With GGA-PBEsol, we obtain for rhombohedral sodium silver fluoride (NaAgF6) (R-3, #148) (+1% uniaxial strain along [1-100]) a static εr of 4.5. Calculations on CuAlSTe (I212121) with r²SCAN (remark: doubtful) yield a static εr of 9.4. Calculations on rhombohedral Cd2SrTeO6 (R-3, #148) with r2SCAN+D4 yield a static εr of 15.9. Calculations on hexagonal francium aluminum telluride (FrAlTe2) (P63/mmc, #194) with GGA-PBEsol (remark: doubtful) yield a static εr of 15.7. With r²SCAN, we obtain for ZnAl2Se4 (P-42m) (+0.75% uniaxial strain along [110]) a static εr of 8.6. Calculations on tetragonal ordered Ga0.4Al0.6As (I-4m2, #119) with GGA-PBEsol (remark: doubtful) yield a static εr of 13.0. With r²SCAN, we obtain for lithiowodginite (Ta3LiO8) a static εr of 26.7. With GGA-PBEsol, we obtain for monoclinic yttrium gold selenide (YAuSe2) (C2/m, #12) a static εr of 11.3. Calculations on Y3LuO8 (Cm) with GGA-PBEsol yield a static εr of 11.6. When YVO4 (I41/amd) is measured, the static permittivity is 11.03 (polycrystal, microwave TE01δ resonator). Calculations on scheelite-type yttrium orthovanadate (I41/a, #88) with r2SCAN+D3(BJ) yield a static εr of 15.3. With GGA-PBEsol, we obtain for tetragonal GaAsS4 (I-4, #82) a static εr of 9.8. With r²SCAN, we obtain for Rb2TiCl6 (P-3m1) a static εr of 8.5.